{"formula": "Mg3HgS4", "sg": "Cmmm", "xc": "r2SCAN", "remark": "doubtful", "theoretical minimum direct band gap [eV]": 0.600}
{"formula": "cubic HfMoCo4", "sg": "F-43m", "xc": "HSE06", "theoretical band gap [eV]": 0.00}
{"formula": "tetragonal BaAuSn3", "sg": "I4mm", "xc": "PBEsol", "DOS near EF (about ±0.4 eV) [states/eV per atom]": 0.295}
{"formula": "orthorhombic Al3BP3N", "sg": "Pmm2", "xc": "HSE06", "ΔHf [eV atom⁻¹]": -0.46}
{"formula": "orthorhombic KNa3C4N4", "sg": "Fmm2", "xc": "DD-r2SCANH", "theoretical band gap [eV]": 9.90}
{"formula": "tetragonal Pd2CuIn", "sg": "I4/mmm", "xc": "r2SCAN+rVV10", "V/N [Å3/atom]": 15.0}
{"formula": "rhombohedral Mg6HgS6Se", "sg": "R3m", "xc": "HSE06", "theoretical minimum direct band gap [eV]": 2.234}
{"formula": "Ca3Al2S6", "sg": "R3", "xc": "PET-OMAD-S (machine-learned potential)", "stiffness matrix element C44 [GPa]": 9.82, "Poisson's ratio (Voigt–Reuss–Hill average)": 0.281, "longitudinal sound velocity vl (polycrystalline) [km/s]": 4.281, "vt (polycrystal) [km/s]": 2.361, "θD from the mean sound velocity [K]": 270.5}
{"formula": "hexagonal Sn2Se", "sg": "P63/mmc", "xc": "PBEsol", "DOS near EF (about ±0.2 eV) [states/eV per atom]": 0.414}
{"formula": "cubic Pd3In", "sg": "Pm-3m", "case": "+2% uniaxial strain parallel to [001]", "xc": "optB88-vdW", "lowest optical phonon frequency at Γ (imaginary shown as negative) [1/cm]": 106.7}
{"formula": "tetragonal Sc3Y2N5", "sg": "I4/mmm", "xc": "PBEsol", "stiffness matrix element C44 [GPa]": 142.6, "Poisson's ratio (Voigt–Reuss–Hill average)": 0.198, "longitudinal sound velocity vl (polycrystalline) [km/s]": 8.642, "vt (polycrystal) [km/s]": 5.304, "θD from the mean sound velocity [K]": 750.3}
{"formula": "trigonal Nb4Ru2Mo3", "sg": "P-3m1", "xc": "TPSS", "DOS near EF (about ±0.2 eV) [states/eV per atom]": 0.636}
{"formula": "CuAu-type copper indium disulfide", "xc": "mTASK", "me* [m₀]": 0.17, "experiment": "CuInS2 (I-42d): electron mass = 0.16 m_e"}
{"formula": "CaMgSi", "sg": "F-43m", "xc": "PBEsol+D3(BJ)+SOC", "hole eff. mass (directional harmonic avg.) [m₀]": 1.082}
{"formula": "hexagonal Ru3Zn", "sg": "P-6m2", "case": "+2% isotropic strain within the (10-10) plane", "xc": "r2SCAN", "lowest optical phonon frequency at Γ (imaginary shown as negative) [1/cm]": 85.17}
{"formula": "tetragonal ZnPbP2", "sg": "I-42d", "xc": "SevenNet-l3i5+D3(BJ) (machine-learned potential)", "bulk modulus B [GPa]": 55}
{"formula": "cubic Ir4Sn7Pb", "sg": "P-43m", "xc": "HSE06", "vt (polycrystal) [km/s]": 1.867, "θD from the mean sound velocity [K]": 224.5}
{"formula": "tetragonal K2Li2SeTe", "sg": "P4mm", "case": "[110] axis strained by +2.4%, remaining dimensions unchanged", "xc": "HISS", "theoretical band gap [eV]": 3.53}
{"formula": "tetragonal Ni4Zn3Al", "sg": "I4/mmm", "case": "at 5 GPa", "xc": "PBEsol", "DOS near EF (about ±0.2 eV) [states/eV per atom]": 0.345}
{"formula": "ZrSb2", "sg": "I4/mcm", "xc": "PBEsol", "lowest optical phonon frequency at Γ (imaginary shown as negative) [1/cm]": 55.21}
{"formula": "trigonal In2GaP3", "sg": "P3m1", "case": "-0.75% isotropic strain within the (0001) plane", "xc": "GFN1-xTB (tight binding)", "energy difference ΔE with respect to the unstrained lattice [meV per atom]": 1.149, "half-trace of the in-plane stress tensor (compression negative) [GPa]": -0.994}
{"formula": "Ba2TiTaO6", "sg": "Fm-3m", "xc": "PBEsol", "bulk modulus B [GPa]": 181}
{"formula": "tetragonal LiBaTlSb2", "sg": "I-4m2", "xc": "PBEsol", "bulk modulus B [GPa]": 35}
{"formula": "monoclinic Sn5Ge4Pb3", "sg": "Cm", "xc": "r2SCAN", "theoretical band gap [eV]": 0.00}
{"formula": "Ir2As2TeSe", "sg": "P21", "xc": "TPSS", "remark": "doubtful: it includes the strain energy of another functional's geometry", "E_mix (ref. IrAsTe and IrAsSe, both P213) [meV per atom]": 23.86}
{"formula": "trigonal CdGeTeO6", "sg": "P312", "xc": "BEEF-vdW", "lowest optical phonon frequency at Γ (imaginary shown as negative) [1/cm]": 116.9}
{"formula": "tetragonal LaCoAl5", "sg": "P4/mmm", "xc": "r2SCAN-L", "DOS near EF (about ±0.2 eV) [states/eV per atom]": 0.281}
{"formula": "orthorhombic tellurium(IV) oxide", "sg": "P212121", "xc": "r2SCAN", "remark": "doubtful: two programs disagree under PBEsol", "cell length b [angstrom]": 4.871, "experiment": "b = 4.881 Å (single crystal, 296 K, single-crystal X-ray diffraction, on the paper's own axes)"}
{"formula": "hexagonal AlZnSn", "sg": "P63mc", "xc": "LDA", "ΔHf [eV atom⁻¹]": 0.16}
{"formula": "orthorhombic CsNa2Bi", "sg": "Pmmn", "xc": "PBEsol", "remark": "without LO-TO splitting", "highest optical phonon frequency at Γ [1/cm]": 177}
{"formula": "K2CdSiSe4", "sg": "I-42m", "xc": "PET-OMAD-S (machine-learned potential)", "lowest optical phonon frequency at Γ (imaginary shown as negative) [1/cm]": 59.30}
{"formula": "triclinic Ca2Ga2Al2Se3S5", "sg": "P1", "xc": "PBEsol", "vt (polycrystal) [km/s]": 2.168, "θD from the mean sound velocity [K]": 253.5}